{"formula": "AgAu2", "sg": "Cmcm, No. 63", "case": "+0.5% isotropic strain within the (001) plane", "xc": "vdW-DF2", "DOS within ~0.2 eV of EF [states/eV per atom]": 0.274}
{"formula": "In2GaAs3", "sg": "I-4m2, No. 119", "xc": "DFT (PBEsol)", "remark": "without LO-TO splitting", "highest-frequency Γ mode without LO–TO splitting [cm-1]": 240}
{"formula": "ScGaO3", "sg": "P63/mmc, No. 194", "case": "biaxially strained by +2.4% in the (11-20) plane, cell otherwise fixed", "xc": "r2SCAN meta-GGA", "total energy per atom referenced to zero strain [meV atom⁻¹]": 16.98, "⟨σ∥⟩ (tension positive) [GPa]": 9.796}
{"formula": "cotunnite-type TiO2", "sg": "Pnma", "xc": "r2SCAN meta-GGA", "volume [Å³/atom]": 8.5, "experiment": "TiO2 (P42/mnm): volume 10.41 Å³/atom (diffraction)"}
{"formula": "InGaAsBi", "sg": "Pmm2, No. 25", "xc": "DFT (PBE)", "calculated density [g/cm3]": 6.191, "mean nearest-neighbor separation [Å]": 2.659, "a-axis lattice constant [Å]": 4.402, "unit cell dimension b [Å]": 4.476, "cell parameter along the c axis [Å]": 6.378, "average nearest-neighbor distance at the 4-coordinate Bi site [Å]": 2.828}
{"formula": "NaLiTa2O6", "sg": "R3, No. 146", "xc": "SevenNet-l3i5 (machine-learned potential)", "volume [Å³/atom]": 12.5}
{"formula": "TiMoS4", "sg": "P-6m2, No. 187", "xc": "GFN1-xTB (tight binding)", "remark": "doubtful: it relaxed to a cell whose proportions differ from the given one's by over 8%; without LO-TO splitting", "highest-frequency Γ mode without LO–TO splitting [cm-1]": 395}
{"formula": "NbTiAl10", "sg": "P312, No. 149", "xc": "r2SCAN meta-GGA", "remark": "doubtful: it includes the strain energy of another functional's geometry", "formation energy [eV per atom]": -0.21}
{"formula": "ZrPtAs2Cl2", "sg": "P2/m", "case": "at 6 GPa", "xc": "r2SCAN+D3(BJ)", "longest Cl–neighbour distance in the first coordination sphere [Å]": 2.519, "volumetric strain [%]": -9.983}
{"formula": "Ru2Cu5Al5", "sg": "R3, No. 146", "case": "+1% isotropic strain within the (0001) plane", "xc": "AM05", "DOS within ~0.4 eV of EF [states/eV per atom]": 0.445}
{"formula": "AlBAs2", "sg": "P-6m2, No. 187", "xc": "vdW-DF-C09", "remark": "doubtful", "DOS within ~0.2 eV of EF [states/eV per atom]": 0.083}
{"formula": "K4Cd2CS2", "sg": "P4/mmm, No. 123", "case": "at 1.5 gigapascals", "xc": "DFT (PBE)", "volume [Å³/atom]": 26.0}
{"formula": "cubic potassium cadmium trifluoride", "case": "at 3 gigapascals", "xc": "r2SCAN meta-GGA", "a-axis lattice constant [Å]": 4.326, "calculated density [g/cm3]": 4.278, "mean nearest-neighbor separation [Å]": 2.342, "minimum first-shell coordination distance d_min of K [Å]": 3.059, "longest K–neighbour distance in the first coordination sphere [Å]": 3.059, "volumetric strain [%]": -4.048}
{"formula": "Cs2SnCl3I3", "sg": "R3m, No. 160", "xc": "SevenNet-l3i5+D3(BJ) (machine-learned potential)", "incompressibility [GPa]": 12}
{"formula": "cassiterite (tin(IV) oxide)", "xc": "DFT (PBE)", "lowest zone-center optical phonon frequency (negative if imaginary) [cm-1]": 110.7}
{"formula": "Sc2InGaO6", "sg": "Cm", "case": "Cm order with 29% unlike pairs", "xc": "r2SCAN meta-GGA", "remark": "doubtful: the cell's symmetry or starting geometry may have kept it from a lower structure", "calculated bandgap energy [eV]": 3.66}
{"formula": "gallium mononitride", "sg": "P63/mmc, No. 194", "xc": "GW (G0W0@PBE)", "calculated minimum direct energy gap [eV]": 2.717, "experiment": "GaN (wurtzite, P63mc): band gap 3.5 eV"}
{"formula": "ScGaAlN3", "sg": "Cmcm, No. 63", "xc": "SevenNet-l3i5 (machine-learned potential)", "Voigt–Reuss–Hill shear modulus [GPa]": 123.5, "VRH Young's modulus [GPa]": 311.4, "highest Gamma-point phonon wavenumber of the calculated cell [cm-1]": 707.3, "ΔE vs. I4mm order [meV atom⁻¹]": -11.18}
{"formula": "GeZrO3", "sg": "I4/m, No. 87", "case": "at 1.5 gigapascals", "xc": "DFT-LDA", "calculated minimum direct energy gap [eV]": 1.654}
{"formula": "WZ gallium monoarsenide", "xc": "DFT (PBEsol)", "volume [Å³/atom]": 22.7, "experiment": "GaAs (F-43m): volume 22.59 Å³/atom (diffraction)"}
{"formula": "SiSn", "sg": "P63/mmc", "xc": "optB86b-vdW", "DOS within ~0.2 eV of EF [states/eV per atom]": 0.534, "avg. Fermi velocity vF [10⁵ m/s]": 10.31}
{"formula": "PdCdIn8", "sg": "C222, No. 21", "xc": "SevenNet-l3i5 (machine-learned potential)", "formation energy [eV per atom]": -0.13}
{"formula": "Zn7S4Se3", "sg": "R3m, No. 160", "xc": "DFT (PBEsol)", "hole effective mass (harmonic mean over directions) [m₀]": 0.357}
{"formula": "TiWO5", "sg": "Amm2, No. 38", "case": "-2.4% isotropic strain within the (001) plane", "xc": "DFT (PBEsol)", "volume [Å³/atom]": 12.6}